At the PBEsol level, In₃AlSb₄ [Pmm2] (-0.75% biaxial strain in the (100) plane) shows an average volume per atom of 32.5 A^3/atom.
At the optB88-vdW level, SiSn [R-3m] shows an average volume per atom of 28.2 A^3/atom.
According to PBE, CdHgZnTe3 [P3m1] has an average volume per atom of 34.6 A^3/atom.
According to PBEsol, Si₃C₂Ge [I-4m2] has an average volume per atom of 13.1 A^3/atom.
According to PBE, hexagonal epsilon-niobium nitride (started as P63/mmc) has an average volume per atom of 10.9 A^3/atom. Experiment gives NbN (Fm-3m) a volume of 10.47 Å³/atom (diffraction).
At the GFN1-xTB (tight binding) level, simple cubic silicon (at 10 GPa) shows an average volume per atom of 16.2 A^3/atom. Measurements on Si (Fd-3m) at ambient pressure find a volume of 20.02 Å³/atom (298 K, diffraction).
According to PBEsol, Ta2NbN3 [P3m1] has an average volume per atom of 12.8 A^3/atom.
At the rigid-ion Morse (force field) level, MgZnO₂ [I-42d] (-1% biaxial strain in the (100) plane) shows an average volume per atom of 11.8 A^3/atom.
At the MACE-MPA-0 (machine-learned potential) level, NiCuAl₂ [P4/mmm] (+2.4% biaxial strain in the (001) plane) shows an average volume per atom of 12.6 A^3/atom.
According to r²SCAN, Ga₂AlSb₃ [P3m1] (-1% biaxial strain in the (10-10) plane) has an average volume per atom of 28.6 A^3/atom.
At the PET-MAD-S 1.6 (machine-learned potential) level, LuAgSSe [I41md] shows an average volume per atom of 22.2 A^3/atom.
According to LDA, rock salt yttrium nitride [Fm-3m] (+0.8% biaxial strain in the (001) plane) has an average volume per atom of 14.1 A^3/atom. As measured, unstrained YN (Fm-3m) has a volume of 14.50 Å³/atom (diffraction).
According to MACE-MPA-0 (machine-learned potential), Nb₂WTiO₈ [Pm] (+1.6% biaxial strain in the (001) plane) has an average volume per atom of 12.1 A^3/atom.
According to r²SCAN, thallium bismuth sulfide (TlBiS₂) [P-6m2] has an average volume per atom of 30.7 A^3/atom. Experiment gives TlBiS2 (R-3m) a volume of 26.59 Å³/atom (295 K, diffraction).
At the PET-OMAD-S (machine-learned potential) level, GeSi₃O₈ [C2] (-2.4% biaxial strain in the (001) plane) shows an average volume per atom of 14.0 A^3/atom.
According to MACE-MPA-0 (machine-learned potential), WC-type molybdenum mononitride [P-6m2] has an average volume per atom of 9.9 A^3/atom. In the lab, MoN (P63mc) shows a volume of 10.01 Å³/atom (diffraction).
According to AM05, SnSi3 [P-4m2] has an average volume per atom of 23.6 A^3/atom.
At the PBE level, ScTl3C3 [P63/mmc] shows an average volume per atom of 17.6 A^3/atom.
At the BLYP level, RbZn₂AsSe [I-4m2] shows an average volume per atom of 31.8 A^3/atom.
At the SevenNet-l3i5 (machine-learned potential) level, silver metagermanate (Ag₂GeO₃) [Cmc2₁] shows an average volume per atom of 15.1 A^3/atom.
According to PBEsol, Pb3ZrTi2O9 [P4/mmm] has an average volume per atom of 12.8 A^3/atom.
According to r²SCAN, tetragonal yttrium niobate [I4₁/a] (at 5 GPa) has an average volume per atom of 12.0 A^3/atom. As measured, YNbO4 (C2/c) at ambient pressure has a volume of 12.36 Å³/atom (diffraction).
According to PBEsol, MnFeIn₄O₈ [F-43m] (remark: not the ground state) has an average volume per atom of 13.0 A^3/atom.
At the AM05 level, layered hexagonal scandium nitride shows an average volume per atom of 13.2 A^3/atom. Experimentally, ScN (Fm-3m) has a volume of 10.94 Å³/atom (diffraction).
At the LAK level, gallium phosphide (GaP) [R-3m] shows an average volume per atom of 21.2 A^3/atom. Experimentally, GaP (F-43m) has a volume of 20.24 Å³/atom (diffraction).
According to SevenNet-l3i5 (machine-learned potential), Zr₃Ge₃N₈ [C2] (-0.5% biaxial strain in the (100) plane) has an average volume per atom of 13.0 A^3/atom.
According to PET-OMAD-S (machine-learned potential), Au₄In₇Sb [Amm2] (at 2 GPa) has an average volume per atom of 22.9 A^3/atom.
According to PBEsol, Sn3Si5 [P-43m] (+2.4% uniaxial strain along [111]) has an average volume per atom of 25.4 A^3/atom.
According to PET-OMat-S+D3(BJ) (machine-learned potential), AlBNAs [P-6m2] (+0.5% biaxial strain in the (0001) plane) has an average volume per atom of 15.5 A^3/atom.
At the LDA level, GeC [P63/mmc] shows an average volume per atom of 18.1 A^3/atom.
According to r²SCAN, TiTaC2 [P4/mmm] has an average volume per atom of 10.7 A^3/atom.
At the PET-OMAD-S (machine-learned potential) level, Zr₂Ni [I4/mcm] (at 2 GPa) shows an average volume per atom of 17.4 A^3/atom. In experiments on Zr2Ni (I4/mcm) at ambient pressure, the volume is 18.47 Å³/atom (diffraction).